DFT results

Measurements on unstrained Cu3Sn (Cmcm) find a volume of 14.29 Å³/atom (293 K, diffraction).
Q: What does r2SCAN give for Cu3Sn [P63/mmc, no. 194] (under uniaxial strain of -1.5% in the [1-100] direction)?
A: The atomic volume is 14.0 Å^3/atom.

Task: estimate the WC result for ordered Sn0.125Si0.875 [Pmm2, no. 25].
Answer: calculated energy gap 0.19 eV

Task: estimate the PBEsol result for MgZnSe2 [R3m].
Answer: calculated min. direct gap 1.569 eV

Q: What does PET-OMat-S (machine-learned potential) give for a two-dimensional structure of NbTeSe?
A: The mean 2D Young's modulus is 39.79 N/m.

Task: estimate the r2SCAN+D3(BJ) result for Nb2Mo2S5Se3 [P3m1] (+1.6% biaxial strain in the (0001) plane).
Answer: calculated energy gap 0.00 eV

Task: estimate the PBEsol result for L12 NbRu3 [Pm-3m] (-0.8% biaxial strain in the (001) plane).
Answer: mass per unit volume 11.61 g/cm3, mean distance to the closest neighbouring atom 2.701 angstrom, shortest Nb nearest-neighbour distance 2.701 angstrom, maximum first-shell Nb–neighbour separation r_max 2.724 angstrom and strain perpendicular to the (001) plane 0.926 %

Q: What does vdW-DF-cx give for ordered Sn0.125Ge0.125Si0.75 [Cm, no. 8] (+1.6% isotropic strain within the (010) plane)?
A: The calculated min. direct gap is 0.551 eV.

When unstrained FeNi (tetrataenite, P4/mmm) is measured, a = 2.533, c = 3.582 Å (X-ray diffraction) and the density is 8.275 g/cm³ (calculated from cell).
Task: estimate the PBEsol result for L10 FeNi (+1% isotropic strain within the (001) plane).
Answer: unit cell dimension a 2.492 angstrom, lattice parameter c 3.499 angstrom, mass per unit volume 8.755 g/cm3, mean distance to the closest neighbouring atom 2.483 angstrom, shortest Fe nearest-neighbour distance 2.483 angstrom and maximum first-shell Fe–neighbour separation r_max 2.492 angstrom

When CuBr (F-43m) is measured, the volume is 23.09 Å³/atom (diffraction).
Task: estimate the GFN1-xTB (tight binding) result for gamma-copper monobromide.
Answer: atomic volume 24.5 Å^3/atom

Task: estimate the PBEsol result for Ba2TaRuO6 [P4/mmm].
Answer: formation enthalpy -2.58 eV atom⁻¹

Task: estimate the vdW-DF-C09 result for Ta2ReRu [Fm-3m].
Answer: electronic density of states near the Fermi level (within about 0.2 eV) 0.655 states/eV per atom and average Fermi velocity 4.623 10⁵ m/s

In the lab, unstrained TiO2 (rutile, P42/mnm) shows a static permittivity of 85 (ceramic).
Q: What does PBE+D3(BJ)-ATM give for rutile TiO2 [P42/mnm] (-2.4% uniaxial strain along [001], other dimensions held)?
A: The static dielectric constant is 231.0.

Task: estimate the MACE-MPA-0 (machine-learned potential) result for α-trigermanium tetranitride.
Answer: atomic volume 12.8 Å^3/atom

Q: What does HSE03 give for ordered CdS0.5Se0.5 [Amm2, no. 38]?
A: The calculated min. direct gap is 1.387 eV.

Q: What does r2SCAN give for LiNbO2 (lithium niobite) [P-3m1, no. 164]?
A: The electronic density of states near the Fermi level (within about 0.4 eV) is 0.287 states/eV per atom.

Q: What does HSE06@PBE give for LiOH (anhydrous lithium hydroxide) [P4/nmm, no. 129] (-1% isotropic strain within the (001) plane)?
A: The calculated energy gap is 6.28 eV.

Task: estimate the PBE0@PBE result for caesium silver antimony chloride double perovskite.
Answer: calculated energy gap 2.98 eV

Q: What does LDA give for B3NPAs [P3m1, no. 156]?
A: The formation enthalpy is -0.14 eV atom⁻¹.

Q: What does PBEsol give for Mn3Ru3In2C2 [P-4m2]?
A: The atomic volume is 12.6 Å^3/atom.

Task: estimate the PBE result for VNiSi [F-43m, no. 216].
Answer: electronic density of states near the Fermi level (within about 0.2 eV) 1.300 states/eV per atom, average Fermi velocity 1.446 10⁵ m/s, degree of spin polarisation around EF 79.80 % and maximum local spin moment 0.768 μ_B

Q: What does r2SCAN give for Mn3PO4F3 [R3]?
A: The maximum local spin moment is 4.560 μ_B.

Q: What does rev-vdW-DF2 give for ZnGeO2 [P4mm, no. 99]?
A: The atomic volume is 15.0 Å^3/atom.

Task: estimate the PBEsol result for Na4Pd3AuPb4 [C222, no. 21].
Answer: unit cell dimension a 9.219 angstrom, unit-cell parameter b 10.33 angstrom, lattice parameter c 5.638 angstrom, mass per unit volume 8.890 g/cm3 and mean distance to the closest neighbouring atom 2.879 angstrom

Task: estimate the PBEsol result for Sr2PbTiO6 [I4/m, no. 87].
Answer: atomic volume 13.1 Å^3/atom

Task: estimate the PBEsol result for Ni4TiPbO8 [F-43m, no. 216] (remark: not the ground state).
Answer: arithmetic mean of the Voigt and Reuss shear moduli 38.68 GPa, Hill Young's modulus EH 108.0 GPa, elastic stiffness c11 221.8 GPa, elastic stiffness c12 149.0 GPa, elastic stiffness c44 40.26 GPa and maximum local spin moment 1.447 μ_B

Task: estimate the PET-MAD-S 1.6 (machine-learned potential) result for Al3As2Sb [P2/m, no. 10].
Answer: arithmetic mean of the Voigt and Reuss shear moduli 39.29 GPa, Hill Young's modulus EH 100.8 GPa, Poisson's ratio (Voigt–Reuss–Hill average) 0.282, speed of sound (longitudinal, polycrystalline) 5.165 km s⁻¹, aggregate shear-wave velocity VS 2.845 km s⁻¹ and elastic-constant Debye temperature TD 347.2 K

Task: estimate the CHGNet 0.3.0 (machine-learned potential) result for lanthanum dititanate pyrochlore (under uniaxial strain of +0.5% in the [110] direction).
Answer: E_strain 0.171 meV per atom and longitudinal stress in uniaxial tension (+) or compression (−) 0.837 GPa

Task: estimate the MACE-MPA-0 (machine-learned potential) result for V6PN2 [P-31m, no. 162].
Answer: frequency of the lowest Γ-point optical mode (negative values denote imaginary frequencies) 61.29 1/cm

In experiments on unstrained V3Si (Pm-3n), the volume is 13.30 Å³/atom (diffraction).
Q: What does r2SCAN give for A15 trivanadium silicide [Pm-3n, no. 223] (+0.5% isotropic strain within the (001) plane)?
A: The atomic volume is 12.8 Å^3/atom.

Q: What does RPBE give for CoCu [Pmmn, no. 59] (in the unit cell of PtCu)?
A: The magnetization M is 0.87 μB/atom.

As measured, InP (F-43m) has a density of 4.78 g/cm³ (single crystal, 298 K).
Q: What does PBE give for InP (indium monophosphide) [P-6m2, no. 187]?
A: The mass per unit volume is 5.478 g/cm3, the mean distance to the closest neighbouring atom is 2.811 angstrom, the unit cell dimension a is 3.856 angstrom, the lattice parameter c is 3.432 angstrom and the shortest interatomic distance involving In is 2.811 angstrom.

Task: estimate the PBE result for Co2PtPd [Pmmm, no. 47] (ferromagnetic (010) sheets with alternating magnetization).
Answer: mass per unit volume 13.01 g/cm3 and mean distance to the closest neighbouring atom 2.641 angstrom